Calculated properties

## Heusler ZrPd2Al
SCAN results
volume: 16.3 Å³ per atom

## WV2Si6 [No. 21]
HSE06 results
density of states within about 0.2 eV of the Fermi level: 0.210 states/eV per atom

## NiAs-type beryllium telluride
HSE06 results
remark: doubtful: it includes the strain energy of another functional's geometry
energy relative to the zinc blende structure: 549.6 meV/atom

## VPd2Au [No. 123]
HSE06 results
volume: 15.0 Å³ per atom

## MgLuPdAg [F-43m]
HSE06 results
density of states within about 0.2 eV of the Fermi level: 0.523 states/eV per atom
mean Fermi velocity: 7.737 10⁵ m/s

## titanium disulfide [No. 136]
PET-MAD-S 1.6 (machine-learned potential) results
volume: 19.5 Å³ per atom
measured: TiS2 (C2/m): volume = 39.12 Å³/atom (diffraction)

## Ba3In4O9 [R-3]
MACE-MPA-0 (machine-learned potential) results
bulk modulus: 103 GPa

## KAuSe [No. 63]
r²SCAN results
formation energy: -0.85 eV per atom